{"compound": "α-F2Pb", "space_group": "#62", "method": "PBE", "electron effective mass [m_0]": 0.87}
{"compound": "Ni2AsI", "system": "sheet", "method": "rSCAN", "net spin moment [μB per atom]": 0.45}
{"compound": "ThCr2Si2-type As2LaPd2", "system": "(001) in-plane biaxial strain of -1%", "method": "PBE", "frequency of the lowest Γ-point optical mode (negative values denote imaginary frequencies) [cm-1]": 50.04}
{"compound": "GeN2OSi", "space_group": "#9", "system": "(010) in-plane biaxial strain of -3%", "method": "PET-OMAD-S (machine-learned potential)", "E_strain [meV atom⁻¹]": 18.13, "half-trace of the in-plane stress tensor (compression negative) [GPa]": -7.564}
{"compound": "Al2InN5Sc2", "space_group": "#12", "method": "r2SCAN", "V/N [Å3/atom]": 10.4}
{"compound": "AsBCa", "space_group": "#12", "system": "(001) in-plane biaxial strain of -3.6%", "method": "r2SCAN", "V/N [Å3/atom]": 20.9}
{"compound": "CuK5Sb2", "space_group": "#166", "system": "(0001) in-plane biaxial strain of +1.2%", "method": "LDA", "remark": "doubtful", "hole effective mass (harmonic mean over directions) [m_0]": 1.008}
{"compound": "CrMoO6", "space_group": "#85", "method": "SevenNet-l3i5 (machine-learned potential)", "remark": "doubtful: it relaxed to a cell whose proportions differ from the given one's by over 8%", "maximum phonon frequency at Γ (simulation cell) [cm-1]": 1045}
{"compound": "Mo4V", "space_group": "#69", "method": "PBE", "V/N [Å3/atom]": 15.3}
{"compound": "hexagonal B2Re", "method": "revPBE", "DOS near E_F (about ±0.2 eV) [states/eV per atom]": 0.207}
{"compound": "ScGe2SbTe5", "space_group": "P3m1", "method": "rev-vdW-DF2", "electron effective mass [m_0]": 0.26}
{"compound": "BaMgMoWO8", "space_group": "I-4", "method": "PBEsol", "formation enthalpy [eV/atom]": -2.39}
{"compound": "ordered Zr0.125Ti0.875Si", "space_group": "#47", "system": "-1% [100] uniaxial strain", "method": "PBEsol", "distance from Si to its farthest first-shell neighbor [angstrom]": 2.837, "average lateral strain [%]": 0.294}
{"compound": "S2W", "space_group": "#194", "system": "(0001) in-plane biaxial strain of -2.4%", "experimental value": "unstrained S2W (P63/mmc): band gap = 1.4 eV (bulk, indirect)", "method": "GW (G0W0@PBE)", "computed E_g [eV]": 1.42}
{"compound": "AlPO4", "space_group": "I-4", "experimental value": "AlPO4 (phase not stated): optical gap = 8.1 eV", "method": "SCAN", "computed E_g [eV]": 6.40}
{"compound": "LaAu", "space_group": "Cmcm", "system": "-1% biaxial strain in the (001) plane", "experimental value": "LaAu (Cmcm): a = 3.95, b = 11.2, c = 4.78 Å (on the paper's own axes)", "method": "r2SCAN", "unit-cell parameter a [angstrom]": 3.947, "b [angstrom]": 11.43, "unit-cell parameter c [angstrom]": 4.877, "calculated density [g/cm^3]": 10.14, "mean NN distance [angstrom]": 3.163, "smallest first-neighbour distance of lanthanum [angstrom]": 3.172}
{"compound": "Cu4SnN4", "space_group": "P-43m", "method": "r2SCAN", "DOS near E_F (about ±0.2 eV) [states/eV per atom]": 0.689}
{"compound": "GaN6Sc5", "space_group": "#187", "system": "+1.5% [0001] uniaxial strain", "method": "PET-OMat-S (machine-learned potential)", "E_strain [meV atom⁻¹]": 2.118, "tension-positive uniaxial stress [GPa]": 3.347}
{"compound": "rock salt InN", "experimental value": "InN (P63mc): volume = 15.39 Å³/atom (diffraction)", "method": "PBEsol", "V/N [Å3/atom]": 12.5}
{"compound": "ordered Sn0.5Ge0.5O2", "space_group": "#113", "method": "PBE", "remark": "doubtful: it includes the strain energy of another functional's geometry", "formation enthalpy [eV/atom]": -1.58}
{"compound": "NbMoN2", "space_group": "P-6m2", "system": "at 5 GPa", "method": "r2SCAN", "V/N [Å3/atom]": 10.3}
{"compound": "CGe2K2S", "space_group": "#156", "system": "at the lattice parameters of K2Sn2CS", "method": "PBEsol", "DOS near E_F (about ±0.2 eV) [states/eV per atom]": 0.597}
{"compound": "AlCdInO4", "space_group": "#160", "method": "PBEsol", "unit-cell parameter a [angstrom]": 3.321, "unit-cell parameter c [angstrom]": 27.00, "calculated density [g/cm^3]": 6.149, "mean NN distance [angstrom]": 1.997, "smallest first-neighbour distance of aluminum [angstrom]": 1.844, "distance from Al to its farthest first-shell neighbor [angstrom]": 1.918}
{"compound": "ordered NaI0.5Br0.5", "space_group": "#123", "method": "LAK", "computed E_g [eV]": 4.68}